Calculated properties

formula & symmetry & case & expt. & method & remark & result \\
\hline
Al3Nb5 & I4/mcm & (1 0 1) facet, 9.1 Å film & - & DFT (r2SCAN) & - & γ_surf 2.26 J m-2 \\
AgLaCaSe3 & Cmcm & neutral vacant lanthanum site (Va(La)), 36-atom cell & - & DFT (r2SCAN) & - & average nearest-neighbor outward relaxation at the defect site 0.007 Å; largest displacement of a host atom 0.406 Å \\
Ga3In3P5As & Pm & tin substitutional on gallium (Sn(Ga)) (site 1 of 3), 1 in 6 & - & DFT (r2SCAN) & doubtful & substitution energy E_sub 1.45 eV \\
FeCs3Br5 & I4/mcm & selenium substitutional on bromine (Se(Br)) (next to 1 Fe), 1 in 20 & - & DFT (PBEsol) & doubtful & theoretical largest gap near E_F 0.880 eV \\
Sr4CaO5 & I4/m & - & - & MACE-MPA-0 (machine-learned potential) & - & mean atomic volume 16.9 Å3/atom \\
CoMnGe & P63/mmc & (10-10) facet, 10.4 Å film & - & DFT (PBEsol) & - & electron work function 4.82 eV \\
AlPSiS & P3m1 & sheet, 1 layer & - & r²SCAN+D3(BJ) & - & theoretical minimum direct band gap 2.688 eV \\
Hf2Te3 & R-3 & selenium substitutional on tellurium (Se(Te)), 1 in 18 & - & DFT (PBEsol) & - & density of states within about 0.4 eV of the Fermi energy 0.462 states/eV per atom \\
CaCs2Cl2I2 & I4/mmm & - & - & DFT-LDA & - & conduction-band effective mass 0.33 m_0 \\
BaNiF4 & Cmc21 & (010) surface, 7.2 Å film & - & hybrid DFT (HSE06) & - & magnetic moment per atom 0.33 μ_B/atom \\
Cs2Pt3S4 & Fmmm & - & a = 6.39, b = 10.86, c = 13.6 Å (diffraction, on the paper's own axes) & DFT (r2SCAN) & - & cell length a 6.459 Å; lattice constant b 10.98 Å; c 13.93 Å \\
Al2AuBaGe & I4mm & neutral aluminum on the gold site (Al(Au)), 25-atom cell, from the pure elements & - & MACE-MPA-0 (machine-learned potential) & - & energy of formation 1.31 eV \\
CdAlInO4 & Imma & - & - & WC & doubtful: it includes the strain energy of another functional's geometry & mixing enthalpy with respect to Fd-3m CdIn2O4 and Fd-3m CdAl2O4 31.73 meV atom⁻¹ \\
Cu2Te & C2/m & - & - & mBEEF & - & density of states within about 0.4 eV of the Fermi energy 0.226 states/eV per atom \\
GaAu2MgBa & I-4m2 & neutral magnesium on the gold site (Mg(Au)), 25-atom cell, from the pure elements & - & DFT-LDA & doubtful: it includes the strain energy of another functional's geometry & energy of formation 1.16 eV \\
PtB & P-3m1 & (11-20) surface, 9.2 Å film & - & HISS+SOC & - & theoretical band-gap energy 0.00 eV \\